Formula  Space group  System  Method  Remark  Result  measured
diamond cubic Si  -  -  AM05  -  isotropic shear modulus μ (Hill approximation) 62.23 GPa; E$_{Hill}$ 152.6 GPa; C$_{11}$ 156.6 GPa; C$_{12}$ 61.06 GPa; C$_{44}$ 74.30 GPa; ν$_H$ 0.226  shear modulus = 66.5 GPa, Young's modulus = 160 GPa (298 K), C11 = 165.6 GPa (298 K), C12 = 63.9 GPa (diamond, 300 K), C44 = 79.6 GPa (diamond, single crystal, pure), Poisson's ratio = 0.22 (polycrystal, polysilicon)
ordered Hf$_{0.5}$Zr$_{0.5}$STe  #6  2D slab, 2 layers  DFT-LDA  -  calculated bandgap 0.00 eV  -
ordered Cd$_{0.2}$Zn$_{0.8}$Se(100) surface  #119  4.1 Å film  GGA-PBE  -  calculated bandgap 2.11 eV  Cd0.2Zn0.8Se (alloy, zincblende, F-43m): band gap = 2.37 eV (film, 300 K, spectroscopic ellipsometry)
ordered AlP$_{0.6}$As$_{0.4}$(100) surface  #44  5.9 Å film  GGA-PBEsol  -  E$_{vac}$ − E$_{VBM}$ 5.49 eV  -
Be2Mn  P63/mmc  neutral Be vacancy (site 1 of 2), 36-atom cell, Be-rich  rVV10  doubtful: it includes the strain energy of another functional's geometry  formation energy 1.95 eV  -
lutetium nickel germanide LuNi$_2$Ge$_2$  #139  (100) slab, 8.1 Å film  AM05  -  D(E) averaged from about 0.2 eV below to about 0.2 eV above E$_F$ 0.614 states/eV per atom  -
VCoNiSi3  R3m  Ta substituting for V, 1 in 4  GGA-PBEsol  -  substitution energy 0.24 eV  -
Ti3VSi4  Pmmm  -  GGA-PBEsol  -  lattice parameter a 3.501 Å; b-axis length 4.181 Å; c-axis length 7.523 Å  -
C11b AlCr$_2$  -  -  SevenNet-l3i5 (machine-learned potential)  -  average volume per atom 12.6 Å³/atom  -
Mn-Zn compound MnZn  #221  (110) slab, 8.3 Å film  GGA-PBEsol  -  net spin moment 1.59 μB per atom  -
ordered Mg$_{0.25}$Zn$_{0.75}$O  #6  V$_{\mathrm{O}}^{×}$ center (site 1 of 4), 32-atom cell  PBE0@PBE  -  calculated widest gap in the density of states around E$_F$ 3.785 eV; calculated energy gap between occupied and unoccupied states 3.785 eV  Mg0.25Zn0.75O (alloy, P63mc): band gap = 3.83 eV (film, optical absorption)
ordered Sn$_{0.5}$Ge$_{1.5}$SiN$_4$  #6  V$_{\mathrm{N}}^{×}$ center (site 2 of 8), 28-atom cell  GGA-PBEsol  doubtful: the moment doesn't fit the electron count, so bands are partly filled on this k-mesh  calculated widest gap in the density of states around E$_F$ 0.740 eV; calculated energy gap between occupied and unoccupied states 0.000 eV  -
copper oxide CuO  -  Bi$_{\mathrm{Cu}}$ center in a sheet, 25% Bi  PBEsol+D3  -  D(E) averaged from about 0.4 eV below to about 0.4 eV above E$_F$ 0.357 states/eV per atom  -
Al$_2$AsGaP$_2$(010) surface  #44  11.7 Å film  GGA-PBE  -  E$_{vac}$ − E$_{VBM}$ 5.33 eV  -
W2MoSi6  C222  neutral W-on-Mo antisite, 36-atom cell, from the pure elements  PET-MAD-S 1.6 (machine-learned potential)  -  formation energy 0.54 eV  -
aluminum nitride AlN  #216  (110) slab, 9.3 Å film  HSE  -  CBM depth below vacuum 2.75 eV  AlN (wurtzite, P63mc): electron affinity = 1.9 eV (298 K)
ordered Ba$_{0.5}$Ca$_{0.5}$ZrO$_3$(100) surface  #44  11.7 Å film  DFT-LDA  -  calculated bandgap 3.78 eV  -
MnFePdNi2Pt3  Amm2  -  LAK  -  D(E) averaged from about 0.4 eV below to about 0.4 eV above E$_F$ 0.433 states/eV per atom; spin polarisation in the vicinity of the Fermi level -34.04 %; largest local magnetic moment (spin contribution) 3.999 Bohr magnetons  -
ordered Al$_{0.25}$Ga$_{0.75}$N(010) surface  #8  4.8 Å film  HSE06@PBE  -  calculated bandgap 2.54 eV  Al0.25Ga0.75N (alloy, P63mc): band gap = 3.95 eV (film, 106 nm, 300 K, spectroscopic ellipsometry)
HfTi2Ta2NbN6  Pmm2  -  PET-OMAD-S (machine-learned potential)  -  Γ-point frequency of the computational cell's topmost phonon branch 632.0 cm^-1  -
sodium lithium gallium arsenide Na$_2$LiGaAs$_2$  #64  -  HSE06@PBE  -  calculated bandgap 1.28 eV  -
indium aluminum arsenide InAl$_5$As$_6$  #164  -  RPBE  -  D(E) averaged from about 0.4 eV below to about 0.4 eV above E$_F$ 0.300 states/eV per atom  -
BN  -  Ge$_{\mathrm{B}}$ center in a sheet, 1 in 16  r²SCAN  -  substitution energy 4.90 eV  -
MgZnO2  Pm  Ga substituting for Zn (site 1 of 3), 1 in 6  GGA-PBE  -  substitution energy 1.01 eV  -